We ran MACE-MPA-0 (machine-learned potential) on Sc3SeO2 (space group Immm, No. 71) and found that its lowest q = 0 optical phonon frequency ν_opt (minus sign if imaginary) is -164.9 cm-1.
We ran LAK on RuRh (space group P-6m2, No. 187) and found that its density of electronic states g(E) within roughly 0.2 eV on either side of the Fermi level is 1.178 states/eV per atom and its average band velocity magnitude at EF is 4.407 10⁵ m/s.
When ordered GeTe1.5Se0.5 (space group Cm, No. 8) is calculated with HSE06+D3(BJ), the atomic volume is 30.9 Å^3/atom.
When Ti2NbMg (space group P4/mmm, No. 123) is calculated with optB88-vdW, the density of electronic states g(E) within roughly 0.2 eV on either side of the Fermi level is 1.311 states/eV per atom and the average band velocity magnitude at EF is 2.559 10⁵ m/s.
When KScTe2 (space group R-3m, No. 166) is calculated with DFT (r2SCAN), the lowest q = 0 optical phonon frequency ν_opt (minus sign if imaginary) is 92.51 cm-1, the average high-frequency dielectric constant is 7.033 and the isotropically averaged refractive index n(λ → ∞) is 2.652.
When InAlTe3 (space group C2/m, No. 12) is calculated with BEEF-vdW, the conduction-band effective mass is 0.73 m₀.
We ran WC on CaMg2Ag3 (space group P4/mmm) and found that its density of electronic states g(E) within roughly 0.2 eV on either side of the Fermi level is 0.392 states/eV per atom.
When GaAlSeS (space group P3m1, No. 156) ((0001)-plane biaxial strain: -3%) is calculated with MS0, the calculated bandgap is 1.77 eV.
When AlB2-type CrB2 (space group P6/mmm) is calculated with MS-B86bl, the density of electronic states g(E) within roughly 0.2 eV on either side of the Fermi level is 0.442 states/eV per atom, the average band velocity magnitude at EF is 3.286 10⁵ m/s, the spin polarisation near the Fermi level is 61.43 % and the maximum local spin moment is 2.001 μB. In the lab, it shows an ordered moment of 0.5 μB (for Cr, in a cycloidal order, by neutron scattering, on a very thin sample).
When ordered SiSe0.5S1.5 (space group P-3m1, No. 164) is calculated with RPA@r2SCAN, the enthalpy of mixing ΔH_mix from the P-3m1 end members SiS2 and SiSe2 is 25.76 meV atom⁻¹.
When Sm2Rh6BC (space group Fm-3m) is calculated with LDA+U, the net magnetization is 1.02 μB/atom.
When ordered GaP0.75Sb0.25 (space group P3m1, No. 156) is calculated with hybrid DFT (HSE06), the ΔEf is -0.37 eV/atom.
When Pd4AuSn (space group C2/m) (-1.5% uniaxial strain along [001]) is calculated with hybrid DFT (HSE06), the atomic volume is 16.0 Å^3/atom.
We ran hybrid DFT (HSE06) on In2Ga3P2As3 (space group Imm2, No. 44) and found that its calculated bandgap is 1.10 eV.
We ran SevenNet-l3i5 (machine-learned potential) on VNi (space group P2/m) and found that its bulk elastic modulus is 217 GPa.
We ran hybrid DFT (HSE06) on Ba2ScBiO6 (space group R-3, No. 148) (remark: doubtful: the cell is unstable against strain in DFT) and found that its bulk elastic modulus is 140 GPa.